DFT results

According to r2SCAN+rVV10, Mg27Te16Se7S4 [#216] has a bulk modulus B of 58 GPa. At the r²SCAN level, ordered inverse spinel dizinc stannate [#91] shows a bulk modulus B of 165 GPa. In experiments on Zn2SnO4 (inverse cubic spinel, Fd-3m), the bulk modulus is 150 GPa (300 K, high-pressure synchrotron powder XRD). At the r²SCAN level, alpha-germanium(II) sulfide shows a bulk modulus B of 32 GPa. In experiments on it, the bulk modulus is 40.7 GPa (alpha-SnS type). At the r2SCAN+rVV10 level, Li2ZnGeSe4 [#82] shows a bulk modulus B of 40 GPa. At the r²SCAN level, LiBTeO5 [#14] shows a bulk modulus B of 137 GPa. At the r²SCAN level, Zn5In4N6 [#166] shows a bulk modulus B of 104 GPa. According to r²SCAN, VMoAl3Si [#5] has a bulk modulus B of 144 GPa. According to r²SCAN, VMo2B4 [Immm] has a bulk modulus B of 308 GPa. At the r²SCAN level, TiCoRu2Al2 [#156] shows a bulk modulus B of 210 GPa. At the PBEsol level, Zr8AuAl2Pb4N4 [#6] shows a bulk modulus B of 101 GPa. According to r2SCAN+rVV10, Cd4Zn12S15 [#217] has a bulk modulus B of 73 GPa. According to r²SCAN, Ba7ZnIr8F48 [#1] has a bulk modulus B of 38 GPa. According to r2SCAN+U, MgVP4O12 [C2/c] has a bulk modulus B of 67 GPa. According to PBEsol, Mo5ReSi2 [#99] has a bulk modulus B of 270 GPa. According to r2SCAN+rVV10, InAl2Sb3 [#9] has a bulk modulus B of 54 GPa. At the PBEsol level, Zr3Fe [#121] shows a bulk modulus B of 119 GPa. According to r²SCAN, NaHf5S8 [#10] has a bulk modulus B of 56 GPa. According to r2SCAN+rVV10, C15 RbBi2 has a bulk modulus B of 33 GPa. According to r²SCAN, Ca5Sn2Te8 [#71] has a bulk modulus B of 33 GPa. According to PBEsol, NdNiGe [#109] has a bulk modulus B of 105 GPa. According to r²SCAN, Th3InN [#221] has a bulk modulus B of 99 GPa. At the r2SCAN+rVV10 level, Mo2SiSe2S4 [#35] shows a bulk modulus B of 33 GPa. At the r2SCAN+rVV10 level, CsBa16O16 [Cmmm] shows a bulk modulus B of 25 GPa. According to r²SCAN, Ge7SiO16 [#69] has a bulk modulus B of 259 GPa. According to r2SCAN+U, YCu3O6 [#88] has a bulk modulus B of 120 GPa. At the r2SCAN+rVV10 level, CsTi3Bi4 [#166] shows a bulk modulus B of 39 GPa. According to r2SCAN+rVV10, PbBe4Hf4Te4 [#12] has a bulk modulus B of 65 GPa. At the r2SCAN+rVV10 level, Y2PtTe2 [#164] shows a bulk modulus B of 26 GPa. At the r2SCAN+rVV10 level, AgGaP2S6 [#61] shows a bulk modulus B of 21 GPa. At the r2SCAN+D4 level, BiZnO2Cl [#99] shows a bulk modulus B of 71 GPa. At the r²SCAN level, Ti25N26 [#166] shows a bulk modulus B of 294 GPa. At the r²SCAN level, Zn20BeS20 [P1] shows a bulk modulus B of 70 GPa.